First-principles data

Crystal; Space group; Case; Method; Remark; Result; observed
MgPd2Ag3; P6/mmm; -; r2SCAN; without LO-TO splitting; highest Γ-point phonon frequency 284 cm-1; -
AlGa₃P₂Sb₂; P3m1; +2% uniaxial strain along [11-20], other dimensions held; SCAN; -; near-Fermi-level density of states (DOS, window half-width ≈ 0.2 eV) 0.032 states/eV per atom; -
CoIrNb; P6₃/mmc; +3.6% uniaxial strain along [11-20]; PBEsol; -; mean atomic volume 13.8 Å3/atom; -
GePRb; R3m; -; PBEsol; -; mean atomic volume 26.3 Å3/atom; -
In₂N₃Sc; P3̄m1; -1.5% biaxial strain in the (0001) plane; WC; -; theoretical minimum direct band gap 1.106 eV; -
B₃GaP₄; P3m1; -; r2SCAN; -; enthalpy of formation -0.27 eV/atom; -
PdSn2; Fm-3m; -; LDA; -; "elastic stiffness constant C44 21.98 GPa; polycrystalline Poisson's ratio ν (Hill average) 0.390; v_L (polycrystal) 3.907 km s⁻¹; polycrystalline shear wave velocity 1.657 km s⁻¹; Debye temperature Θ_D from the average sound velocity 199.6 K"; PdSn2 (tetragonal, I41/acd): Debye temperature = 172.2 K (calorimetric, low-temperature heat capacity)
F₃O₃Rb₃Te; R3; -; PBEsol; without LO-TO splitting; highest Γ-point phonon frequency 752 cm-1; -
AgAuCaGe₂; I4̄m2; -; HSE06; without LO-TO splitting; highest Γ-point phonon frequency 247 cm-1; -
Mg2SiGeN4; Pc; -; PBEsol; -; mean atomic volume 11.2 Å3/atom; -
NiAuTe; F-43m; -; r2SCAN; without LO-TO splitting; highest Γ-point phonon frequency 172 cm-1; -
Sc₂SeTe; P6̄m2; +3% uniaxial strain along [0001]; HSEsol; -; "near-Fermi-level density of states (DOS, window half-width ≈ 0.2 eV) 0.553 states/eV per atom; mean carrier speed at the Fermi energy 3.558 10⁵ m/s"; -
AlCsTe₂; C2/c; -; LC-ωPBE; -; theoretical VBM–CBM gap 7.42 eV; -
B₂FeRuSr; I4̄m2; -; PBEsol; -; total magnetic moment per atom 0.25 μB/atom; -
Al₂MoNi; Fm3̄m; -; AM05; without LO-TO splitting; highest Γ-point phonon frequency 336 cm-1; -
Ga₅In₂P₇; R3m; -; PBEsol; -; enthalpy of formation -0.32 eV/atom; -
Ag₃Se₄Ti; P4̄3m; -; PBEsol; -; enthalpy of formation -0.41 eV/atom; -
Cl₃I₃Lu₂; P6̄; -; r2SCAN; -; "arithmetic mean of the Voigt and Reuss shear moduli 6.96 GPa; Young's modulus E in the Hill approximation 17.03 GPa; elastic stiffness constant C11 7.09 GPa; elastic stiffness constant C12 2.52 GPa; elastic stiffness constant C13 7.61 GPa"; -
rutile-type iridium oxide; -; +1% uniaxial strain along [100]; HSE06; -; "near-Fermi-level density of states (DOS, window half-width ≈ 0.2 eV) 0.376 states/eV per atom; strain energy per atom 0.420 meV atom⁻¹; uniaxial tensile stress (negative in compression) 1.299 GPa"; -
BiNOTh₂; P3m1; -; SevenNet-0 (machine-learned potential); -; mean atomic volume 22.9 Å3/atom; -
CaSc2O4; P21/m; -; rigid-ion Morse (force field); without LO-TO splitting; highest Γ-point phonon frequency 795 cm-1; -
Ag₃NbS₃Se; R3m; -; HSE06; -; "theoretical minimum direct band gap 2.907 eV; directionally averaged hole effective mass (harmonic mean) 0.739 m_0"; -
NbSi2; Cmcm; -; HSE06; -; mean atomic volume 14.8 Å3/atom; NbSi2 (P6222): volume = 14.60 Å³/atom (diffraction)
half-Heusler CoGeV; -; -; PBEsol; -; enthalpy of formation -0.45 eV/atom; -
LaPtSb; P6₃/mmc; -; r2SCAN+SOC; -; enthalpy of formation -1.31 eV/atom; -
AuO₂RbSe; C2/c; -; r2SCAN+D3(BJ)-ATM; doubtful: it includes the strain energy of another functional's geometry; enthalpy of formation -0.74 eV/atom; -
HInOSe; P2₁/m; -; PBEsol; doubtful; static dielectric constant ε_0 11.0; -
InSiTe₃; P3̄1m; -2.4% uniaxial strain along [1-100]; r2SCAN+D3(BJ); -; mean atomic volume 30.9 Å3/atom; -
BiGe₂NbO₆; R3; -; HSE06; doubtful: it includes the strain energy of another functional's geometry; enthalpy of formation -1.53 eV/atom; -
Ti4AuAsC2; P-6m2; -; MACE-MPA-0 (machine-learned potential); -; "arithmetic mean of the Voigt and Reuss shear moduli 55.09 GPa; Young's modulus E in the Hill approximation 146.4 GPa; elastic stiffness constant C11 253.4 GPa; elastic stiffness constant C12 110.5 GPa; elastic stiffness constant C13 108.3 GPa; elastic stiffness constant C33 159.1 GPa"; -
FeNi2ZnN; P4/mmm; -; HSE06; doubtful: the cells may be in different spin or electronic states, so their differences needn't come from the stated change; total magnetic moment per atom 0.55 μB/atom; -
Mg₆O₇Zn; R3̄m; at 8 GPa; r2SCAN; -; theoretical minimum direct band gap 4.628 eV; -